Q: What does PBE+D3 give for the (0001) surface plane of hexagonal trisodium antimonide in P6$_3$/mmc, hexagonal (d$_{slab}$ = 9.5 Å)?
A: The calculated E$_g$ (direct) is 0.716 eV.
When Na3Sb (hexagonal, Na3As type, P63/mmc) is measured, the band gap is 1.1 eV (n-type).

Task: estimate the DFT (PBE) result for the (11$\bar{2}$0) surface plane of rhombohedral ScZnAlO$_4$ in R3m, rhombohedral (d$_{slab}$ = 8.0 Å).
Answer: conduction band minimum below the vacuum level 2.46 eV

Task: estimate the MACE-MPA-0 (machine-learned potential) result for C$_{\mathrm{N}}$ (next to 6 Hf) in rhombohedral Hf$_2$Zr$_2$N$_3$ in R3m, rhombohedral (1 out of 12).
Answer: substitution energy E$_{sub}$ 1.35 eV

Q: What does HSE06@PBE give for the (11$\bar{2}$0) surface plane of rhombohedral ordered Cd$_{0.5}$Zn$_{0.5}$S in R3m, rhombohedral (d$_{slab}$ = 7.9 Å)?
A: The calculated energy gap is 2.99 eV.

Task: estimate the DFT (PBE) result for orthorhombic ordered NiGe$_{0.5}$Si$_{0.5}$ in Pmc2$_1$, orthorhombic.
Answer: lattice parameter a 3.452 Å, lattice parameter b 5.729 Å, lattice parameter c 5.250 Å, density 6.976 g/cm3, mean NN distance 2.317 Å and closest atom–atom distance 2.291 Å

Task: estimate the DFT (PBE) result for LiCu2P2 in I4/mmm.
Answer: lattice parameter a 3.899 Å and lattice parameter c 9.534 Å
When it is measured, a = 3.887, c = 9.55 Å (diffraction).

Q: What does DFT (PBE) give for Se$_{\mathrm{As}}$ in CuAu-I ordered In$_{0.5}$Ga$_{0.5}$As in P$\bar{4}$m2, tetragonal (1 out of 16)?
A: The calculated energy gap between occupied and unoccupied states is 0.000 eV.

Q: What does DFT-LDA give for trigonal Sc$_6$InGa$_2$N$_9$ in P$\bar{3}$1m, trigonal (remark: doubtful)?
A: The hole effective mass (harmonic mean over directions) is 0.538 mₑ.

Task: estimate the r2SCAN meta-GGA result for the (010) surface of NiCu2 in Immm (14.1 Å film).
Answer: mean NN distance 2.468 Å, film thickness (nucleus to nucleus) 12.31 Å and closest atom–atom distance 2.452 Å

Task: estimate the DFT (PBE) result for As$_{\mathrm{P}}^{×}$ in monoclinic In$_3$P$_2$As in Cm, monoclinic (30-atom cell, μ$_i$ = μ$_i$(pure element)) (remark: doubtful).
Answer: E$_f$ 0.01 eV

Q: What does DFT-LDA give for the (100) surface plane of tetragonal Sr$_2$ZrTiO$_6$ in I4/m, tetragonal (d$_{slab}$ = 11.2 Å)?
A: The calculated energy gap is 2.92 eV.

Q: What does revPBE give for the (11-20) surface of wurtzite AlN in P63mc (9.4 Å film)?
A: The conduction band minimum below the vacuum level is 2.62 eV.
Experiment gives AlN (wurtzite, P63mc) an electron affinity of 1.9 eV (298 K).

Task: estimate the DFT (PBEsol) result for the (11-20) surface of wurtzite ZnTe in P63mc (10.7 Å film).
Answer: mean NN distance 2.591 Å, film thickness (nucleus to nucleus) 8.923 Å and closest atom–atom distance 2.558 Å

Task: estimate the DFT (PBE) result for Sb$_{\mathrm{Si}}$ (site 1 of 2) in trigonal Ge$_3$Si$_2$C in P3m1, trigonal (1 out of 8).
Answer: average DOS within approximately ±0.4 eV of the Fermi level 0.165 states/eV per atom

Q: What does DFT (PBE) give for the (110) surface of CoAgCu2 in P4/mmm (7.6 Å film)?
A: The work function is 4.37 eV.

Task: estimate the revPBE result for V$_{\mathrm{Hf}}^{×}$ (site 1 of 3) in trigonal HfSiC$_2$ in P3m1, trigonal (36-atom cell, μ$_i$ = μ$_i$(pure element)) (remark: doubtful: it includes the strain energy of another functional's geometry).
Answer: E$_f$ 6.67 eV